Simulation summary

| crystal | symmetry | case | functional | remark | result | lab value |
|---|---|---|---|---|---|---|
| B5AlN6 | P31m | - | GGA-PBE | - | harmonic mean of the directional hole effective masses 0.749 m_0 | - |
| MoHfP2 | P-3m1 | +3.6% uniaxial strain along [11-20] | GGA-PBE | - | average volume per atom 16.4 Å^3/atom | - |
| TaNiAl2 | I4/mmm | - | optB88-vdW | - | average volume per atom 15.0 Å^3/atom | - |
| KLiO8I2 | #166 | - | GGA-PBEsol | doubtful | harmonic mean of the directional hole effective masses 3.312 m_0 | - |
| HfPtSe4 | #10 | - | PBE+D3(BJ) | doubtful: the gap is so narrow that the bands may be crossed or inverted | computed direct band gap 0.443 eV | - |
| TaSi4C5 | P3m1 | - | GGA-PBEsol | - | density of states within about 0.2 eV of the Fermi energy 0.267 states/eV per atom | - |
| YSc3Al2N6 | Cm | - | PET-MAD-S 1.6 (machine-learned potential) | - | arithmetic mean of the Voigt and Reuss shear moduli 114.4 GPa; modulus of elasticity (Hill average) 276.4 GPa; isotropic Poisson ratio (VRH) 0.208; polycrystalline longitudinal sound velocity 8.399 km/s; polycrystalline shear wave velocity 5.098 km/s; Debye temperature Θ_D from the average sound velocity 745.7 K | - |
| hexagonal Li3Sb | - | - | GGA-PBEsol | - | average electron effective mass 0.28 m_0 | - |
| YAP (YAlO3) | - | -2% uniaxial strain along [001] | GGA-PBEsol | - | computed direct band gap 5.816 eV | - |
| MgSiN2 | #160 | - | AM05 | without LO-TO splitting | highest phonon wavenumber at q = 0 (without LO–TO splitting) 1045 cm^-1 | MgSiN2 (wurtzite-derived orthorhombic, Pna21): highest zone-centre phonon 1026 cm⁻¹ (powder, Raman) |
| SrPt2 | #227 | - | GGA-PBEsol | - | theoretical density 13.60 g/cm3; mean NN distance 2.900 Å; length of lattice vector a 7.757 Å; average nearest-neighbor distance at the 6-coordinate Pt site 2.743 Å | density 13.65 g/cm³ (Cu2Mg type (C15)), a = 7.742 Å (Cu2Mg type (C15), X-ray diffraction) |
| CuLi2F3 | #139 | - | PET-MAD-S 1.6 (machine-learned potential) | doubtful: it relaxed to a cell whose proportions differ from the given one's by over 8%; without LO-TO splitting | highest phonon wavenumber at q = 0 (without LO–TO splitting) 470 cm^-1 | - |
| InLuO3 | #156 | - | GGA-PBE | - | static dielectric constant κ 28.2 | - |
| cubic SrSnO3 | #221 | - | GW (G0W0 from PBE) | - | computed E_gap 2.89 eV | SrSnO3 (perovskite, Pnma): optical gap 4.06 eV |
| Co4GeSi3 | #4 | +0.5% uniaxial strain along [001] | GGA-PBEsol | - | d_max from Ge to its first coordination shell 2.806 Å; strain averaged over the two transverse directions -0.139 % | - |
| WFe | #65 | - | GGA-PBE | - | density of states within about 0.4 eV of the Fermi energy 0.791 states/eV per atom; largest local magnetic moment (spin contribution) 1.957 Bohr magnetons | - |
| Mn2PtNi5 | P4/mmm | - | GGA-PBEsol | - | length of lattice vector a 5.071 Å; c-axis lattice parameter 3.571 Å; theoretical density 10.82 g/cm3; mean NN distance 2.494 Å | - |
| HfSnS4 | #74 | -2.25% biaxial strain in the (010) plane | GGA-PBE | - | average volume per atom 23.4 Å^3/atom | - |
| GeSc2Se2Te2 | #119 | +1.6% biaxial strain in the (001) plane | PET-OMat-S (machine-learned potential) | - | average volume per atom 27.7 Å^3/atom | - |
| InAlN2 | #122 | - | DFT-LDA | - | average volume per atom 12.5 Å^3/atom | - |
| Mg3ScGaO6 | #160 | +1.5% shear strain between [1-100] and [0001] | GGA-PBE | - | average electron effective mass 0.48 m_0 | - |
| CdMnTe2 | #123 | - | r²SCAN | not the ground state; doubtful: it includes the strain energy of another functional's geometry | energy relative to the Pmn21 phase 132.0 meV per atom | - |
| Cd4Zn3Te7 | #44 | - | GGA-PBE | - | computed E_gap 0.66 eV | - |
| LiTiO2 | R-3m | - | GGA-PBEsol | - | theoretical density 3.305 g/cm3; mean NN distance 1.830 Å; length of lattice vector a 2.959 Å; c-axis lattice parameter 17.25 Å; average nearest-neighbor distance at the 2-coordinate Li site 1.760 Å | LiTiO2 (Fm-3m): density 3.8 g/cm³ (powder, cubic, disordered Li and Ti) |